Simulation summary

## ScIn2AlN4 [P2/m], carbon replacing nitrogen (C_{N}) (next to 2 Al, 3 In and 1 Sc), 1 in every 16 substituted
r2SCAN meta-GGA results
a-axis lattice constant: 5.493 Å
b-axis lattice constant: 3.186 Å
unit-cell edge length c: 5.499 Å
mean dopant-site bond length (CN = 6): 2.257 Å
ΔV_atom/V_atom: 0.794 %

## HfMoSn2Se8 [C2/m]
r²SCAN+rVV10 results
remark: not the ground state
a-axis lattice constant: 12.08 Å
b-axis lattice constant: 7.420 Å
unit-cell edge length c: 8.977 Å
theoretical density: 6.322 g/cm3
average distance from each atom to its closest neighbor: 2.629 Å
conventional unit cell angle β: 131.7 deg

## B11 TiAg [P4/nmm], indium replacing silver (In_{Ag}), 1 in every 16 substituted
r2SCAN meta-GGA results
a-axis lattice constant: 2.908 Å
unit-cell edge length c: 8.164 Å
mean dopant-site bond length (CN = 12): 2.950 Å
ΔV_atom/V_atom: 0.763 %

## bismuth indate [Pnma], thallium replacing indium (Tl_{In}), 1 in every 8 substituted
HSE06 hybrid DFT results
a-axis lattice constant: 6.062 Å
b-axis lattice constant: 8.124 Å
unit-cell edge length c: 5.603 Å
mean dopant-site bond length (CN = 6): 2.261 Å
ΔV_atom/V_atom: 0.933 %

## Ta3Mo5 [I4mm]
r2SCAN meta-GGA results
a-axis lattice constant: 4.520 Å
unit-cell edge length c: 12.86 Å
theoretical density: 12.93 g/cm3
average distance from each atom to its closest neighbor: 2.751 Å
min. internuclear distance: 2.729 Å

## Cu3VS3Te [R3m], arsenic replacing tellurium (As_{Te}), 1 in every 4 substituted
r2SCAN meta-GGA results
a-axis lattice constant: 7.891 Å
unit-cell edge length c: 9.173 Å
mean dopant-site bond length (CN = 4): 2.389 Å
ΔV_atom/V_atom: -1.037 %

## MgHg2Zn2Se5 [I-4m2]
r2SCAN meta-GGA results
a-axis lattice constant: 4.176 Å
unit-cell edge length c: 29.81 Å

## YIrGe [Pnma]
r2SCAN meta-GGA results
a-axis lattice constant: 6.874 Å
b-axis lattice constant: 4.288 Å
unit-cell edge length c: 7.600 Å
experiment: a = 6.834, b = 4.263, c = 7.62 Å (Guinier powder X-ray diffraction, on the paper's own axes)

## γ-trititanium pentaoxide, chromium replacing titanium (Cr_{Ti}) (site 2 of 2), 1 in every 12 substituted
r2SCAN meta-GGA results
a-axis lattice constant: 10.15 Å
b-axis lattice constant: 5.035 Å
unit-cell edge length c: 7.165 Å
mean dopant-site bond length (CN = 6): 1.998 Å
ΔV_atom/V_atom: 0.304 %

## A15 Nb3Pt [Pm-3n], Sc substituting for Pt, 1 in 8
r2SCAN meta-GGA results
a-axis lattice constant: 5.189 Å
mean dopant-site bond length (CN = 12): 2.926 Å
ΔV_atom/V_atom: 1.194 %

## Mo4C3Si [Pmm2]
r2SCAN meta-GGA results
a-axis lattice constant: 2.973 Å
b-axis lattice constant: 5.950 Å
unit-cell edge length c: 5.217 Å

## SrZnSi [P6_3/mmc]
r2SCAN meta-GGA results
a-axis lattice constant: 4.274 Å
unit-cell edge length c: 9.039 Å
experiment: a = 4.3, c = 9.02 Å (Ni2In type, X-ray diffraction)

## CaCo3B2 [P6/mmm]
r2SCAN meta-GGA results
a-axis lattice constant: 5.167 Å
unit-cell edge length c: 2.739 Å

## MgYRh [P31m], zirconium replacing yttrium (Zr_{Y}), 1 in every 9 substituted
r2SCAN meta-GGA results
a-axis lattice constant: 7.286 Å
unit-cell edge length c: 3.987 Å
mean dopant-site bond length (CN = 11): 3.047 Å
ΔV_atom/V_atom: -1.163 %

## ZnIn2GeN4 [I-42m], Au substituting for Zn, 1 in 4
r2SCAN meta-GGA results
a-axis lattice constant: 4.842 Å
unit-cell edge length c: 9.292 Å
mean dopant-site bond length (CN = 4): 2.265 Å
ΔV_atom/V_atom: 1.749 %

## Y2CdGe2 [P4/mbm], mercury replacing cadmium (Hg_{Cd}), 1 in every 6 substituted
r2SCAN meta-GGA results
a-axis lattice constant: 7.312 Å
unit-cell edge length c: 4.184 Å
mean dopant-site bond length (CN = 4): 2.948 Å
ΔV_atom/V_atom: 0.004 %

## MgCdSSe [Pmc2_1], bismuth replacing sulfur (Bi_{S}), 1 in every 8 substituted
r2SCAN meta-GGA results
a-axis lattice constant: 4.252 Å
b-axis lattice constant: 7.203 Å
unit-cell edge length c: 6.900 Å
mean dopant-site bond length (CN = 4): 2.844 Å
ΔV_atom/V_atom: 2.752 %

## Ba2SnSb2 [C2/m]
GGA-PBEsol results
a-axis lattice constant: 8.582 Å
b-axis lattice constant: 10.11 Å
unit-cell edge length c: 4.815 Å
theoretical density: 6.117 g/cm3
average distance from each atom to its closest neighbor: 3.238 Å
average nearest-neighbor distance around Ba (CN = 8): 3.608 Å

## Rb2LiAlH6 [P-3m1]
HSE06 hybrid DFT results
a-axis lattice constant: 5.896 Å
unit-cell edge length c: 4.876 Å

## Zr2ZnIn [Fmmm]
GGA-PBEsol results
a-axis lattice constant: 6.125 Å
b-axis lattice constant: 6.130 Å
unit-cell edge length c: 8.346 Å
theoretical density: 7.687 g/cm3
average distance from each atom to its closest neighbor: 3.008 Å
average nearest-neighbor distance around In (CN = 12): 3.026 Å

## Co5Pt3Ni6 [P3m1]
GGA-PBEsol results
a-axis lattice constant: 2.577 Å
unit-cell edge length c: 28.51 Å

## MgCd3S2Te2 [Cm]
r2SCAN meta-GGA results
a-axis lattice constant: 14.43 Å
b-axis lattice constant: 4.372 Å
unit-cell edge length c: 7.546 Å
theoretical density: 4.839 g/cm3
average distance from each atom to its closest neighbor: 2.590 Å
conventional unit cell angle β: 101.0 deg

## BeZnI4 [I222], copper replacing zinc (Cu_{Zn}), 1 in every 8 substituted
HSE06+D3 results
a-axis lattice constant: 6.390 Å
b-axis lattice constant: 6.450 Å
unit-cell edge length c: 11.44 Å
mean dopant-site bond length (CN = 4): 2.576 Å
ΔV_atom/V_atom: 0.111 %

## CoNiCuAl2 [P3m1], lithium replacing copper (Li_{Cu}), 1 in every 6 substituted
r2SCAN meta-GGA results
a-axis lattice constant: 3.938 Å
unit-cell edge length c: 4.852 Å
mean dopant-site bond length (CN = 11): 2.639 Å
ΔV_atom/V_atom: 0.661 %